According to r2SCAN+rVV10, β-gallium(II) sulfide (-1.5% uniaxial strain along [0001]) has a computed direct gap Eg,dir of 2.075 eV. Experimentally, unstrained GaS (P63/mmc) has a smallest direct gap of 2.92 eV (modulated reflectance at room temperature).
At the DFT-HSE06 level, monoclinic Li3PSSe3 (Cm, no. 8) shows a computed direct gap Eg,dir of 3.121 eV.
At the PBE0 level, cubic Sr-Au-Bi compound Sr2AuBi (Fm-3m, no. 225) (on the lattice of Sr2AuSb) shows a computed direct gap Eg,dir of 1.179 eV.
At the DFT-HSE06 level, trigonal Sr3SeTe2 (P-3m1, no. 164) shows a computed direct gap Eg,dir of 3.250 eV.